Calculations on Ge2SSe (R3m) with HSE06@PBE yield a computed energy gap of 0.3 eV. When Ge2SSe (alloy, Pnma) is measured, the band gap is 1.38 eV (polarised absorption and photoreflectance). With GGA-PBE, we obtain for Br1 I1 Ni1 (R3m) (+3% biaxial strain in the (0001) plane, other dimensions held) a computed energy gap of 0.7 eV.